First-principles data

According to r2SCAN with HSE06 band edges, Al5C3N (P63mc, No. 186) (remark: With the donors and the acceptors in one growth, its two limits cross, so at every Fermi level some native defect's formation energy is below zero, and by these energies the crystal would disorder or decompose in that growth) has a p-type doping limit above the VBM of 1.01 eV and an EC − EF at the n-type dopability limit of 0.68 eV.
At the r2SCAN level, omega-B2W shows an αV/3 at 300 K of 4.8 ppm/°C, a mean αL (300–1000 K) of 6.3 ppm/°C, a mean linear CTE at 300 K (full QHA) of 4.9 ppm/°C, an average Gruneisen parameter at 300 K of 1.59, a thermal pressure slope αV·KT at 300 K of 4.7 MPa/K and a zero-point lattice expansion ΔV/V of 0.71 % of volume. Experimentally, B2W (P63/mmc) has a linear thermal expansion coefficient of 4.2 10⁻⁶/K (along c, 300 K, high-temperature X-ray powder diffraction).